First-principles data

Calculations on monoclinic Ir₂Rh₂Cu in #8 (pressurized to 10 GPa) with r2SCAN yield a cell volume per atom of 13.1 Å³ per atom.
With r²SCAN-L, we obtain for orthorhombic Cd₃S₂Te in #36 a cell volume per atom of 28.5 Å³ per atom.
Calculations on monoclinic Sc₃Rb₂CuO₆ in #12 with PBEsol (remark: doubtful: it relaxed to a cell whose proportions differ from the given one's by over 8%) yield a cell volume per atom of 14.0 Å³ per atom.
With PBEsol, we obtain for tetragonal BeMgSn₂P₄ in #121 a cell volume per atom of 21.9 Å³ per atom.
With PBEsol, we obtain for orthorhombic HfV₅ in #65 a cell volume per atom of 14.3 Å³ per atom.
When ZnO (P63mc) is measured, the volume is 11.90 Å³/atom (293 K, diffraction). With Tersoff (force field), we obtain for wurtzite zinc monoxide in #186 a cell volume per atom of 11.8 Å³ per atom.
With HSE06, we obtain for FePd2Pt in Fmmm a cell volume per atom of 14.6 Å³ per atom.
With PET-OMat-S+D3(BJ) (machine-learned potential), we obtain for rhombohedral ordered Ge₀.₁₂₅Si₀.₈₇₅C in #160 a cell volume per atom of 10.5 Å³ per atom.